According to SevenNet-l3i5 (machine-learned potential), β-PtO2 (Pnnm) has an atomic volume of 11.2 Å3/atom.
According to SevenNet-0 (machine-learned potential), hexagonal Ni3GeSi (P-6m2) has an atomic volume of 12.5 Å3/atom.
At the HSE level, orthorhombic Co2CuAgAl4 (C222) shows an atomic volume of 12.9 Å3/atom.
According to EAM (force field), Zr4NiAg (P4/mcc) has an atomic volume of 19.8 Å3/atom.
According to PET-MAD-S 1.6 (machine-learned potential), tetragonal Nb5W4Al (P4/mmm) has an atomic volume of 17.0 Å3/atom.
At the HISS level, Hf6PdSb (Pm-3) shows an atomic volume of 20.8 Å3/atom.
At the HSEsol level, Ga4As3Bi (P-43m) shows an atomic volume of 24.2 Å3/atom.
According to rMS-RPBEl, Ag2Al2S2TeSe (P1) has an atomic volume of 24.7 Å3/atom.
At the GGA-PBEsol level, monoclinic AgAuSb2Te2 (Cm) shows an atomic volume of 26.3 Å3/atom.
According to r²SCAN, RuSn8 (P-62m) has an atomic volume of 25.5 Å3/atom.
According to PET-OMat-S (machine-learned potential), hexagonal Hf3Ti2In3 (P63/mcm) has an atomic volume of 20.9 Å3/atom.
According to PET-OMat-S (machine-learned potential), triclinic Pb5Sn2S7 (P-1) has an atomic volume of 26.5 Å3/atom.
At the HSE level, Y4MnRe5Ni2Si8 (I-42m) (remark: doubtful: the cell isn't fully relaxed) shows an atomic volume of 16.4 Å3/atom.
At the GGA-PBEsol level, triclinic La2Co2B3C (P1) shows an atomic volume of 14.2 Å3/atom.
At the revTPSS level, cubic Nb4Co4Si3Ge (P-43m) shows an atomic volume of 14.6 Å3/atom.
At the DFT-LDA level, tetragonal copper aluminum ditelluride (I-42d) shows an atomic volume of 26.3 Å3/atom.
At the GGA-PBEsol level, Hg2Al3GaSe4Te4 (C2) shows an atomic volume of 28.5 Å3/atom.
According to r²SCAN, monoclinic Ti3Nb3C2As2 (Cm) has an atomic volume of 14.2 Å3/atom.
According to r²SCAN, orthorhombic ordered Hf0.5Ti0.5Te2 (Imma) has an atomic volume of 30.3 Å3/atom.
According to r²SCAN, Ta3V3RhNi (R3) has an atomic volume of 14.8 Å3/atom.
According to HSE, Pb2Bi2AsPO10 (P1) has an atomic volume of 16.2 Å3/atom.
According to rMS-RPBEl, tetragonal Ag2BiSbF8 (I4/mmm) has an atomic volume of 15.8 Å3/atom.
According to MACE-MPA-0 (machine-learned potential), CdS (P42/mnm) has an atomic volume of 27.7 Å3/atom. When CdS (F-43m) is measured, the volume is 24.81 Å³/atom (diffraction).
At the MACE-MPA-0 (machine-learned potential) level, rhombohedral CsRbSrSe2O8 (R3m) shows an atomic volume of 18.1 Å3/atom.
At the GGA-PBEsol level, tetragonal ordered Pd4Te0.5S0.5 (P-4) shows an atomic volume of 15.5 Å3/atom.
According to r²SCAN, Sr2Ni4GeSi (P-3m1) has an atomic volume of 18.7 Å3/atom.
At the GGA-PBEsol level, CsAlSe2 (C2/c) shows an atomic volume of 33.3 Å3/atom.
At the MACE-MPA-0 (machine-learned potential) level, monoclinic MnRuBiP3 (Pm) shows an atomic volume of 16.5 Å3/atom.
According to HSE, monoclinic PtAuAl2 (P21/c) has an atomic volume of 16.3 Å3/atom.
According to GGA-PBEsol, tetragonal Sc3Pd2Cu (P4/mmm) has an atomic volume of 17.1 Å3/atom.
At the r2SCAN+SOC level, monoclinic ordered HfTe0.5Se3.5 (Pm) shows an atomic volume of 25.8 Å3/atom.
According to r²SCAN, Na2LiNb3Rh3In3 (Imm2) has an atomic volume of 16.6 Å3/atom.